Calculated properties

crystal	symmetry	system	functional	volume [Å³ per atom]	measured
AuBiCl4	C2/m	-	PET-MAD-S 1.6+D3(BJ) (machine-learned potential)	27.7	-
AuAgTe4	P2/c	-1.5% biaxial strain in the (100) plane	DFT (PBEsol)	26.4	unstrained AuAgTe4 (P2/c): volume = 27.81 Å³/atom (diffraction)
Pt3IrSi4	Cm	-1% uniaxial strain along [001]	DFT (PBEsol)	14.6	-
SiGe	P6_3/mmc	-	DFT (PBEsol)	18.2	-
HfNb5N6	C2/m	-3.6% uniaxial strain along [100]	DFT-LDA	10.4	-
Pd4GeSi	P-6m2	-	DFT (r2SCAN)	14.6	-
HfTiSi2	P2_1/m	+2.4% biaxial strain in the (001) plane	DFT (r2SCAN)	16.4	-
Cu6AlGa	Pmm2	at 5 GPa	PET-OMAD-S (machine-learned potential)	11.6	-
Sc4InGaN6	C2/m	-3% biaxial strain in the (001) plane	DFT (PBE)	11.1	-
CsCu3S2	P-3m1	-	MS2	27.2	-
Mo	Fm-3m	-	PET-MAD-S 1.6 (machine-learned potential)	16.0	Mo (Im-3m): volume = 15.57 Å³/atom (diffraction)
CdSn2ZnO4	Imm2	at 3 GPa	r²SCAN+D3(BJ)	15.3	-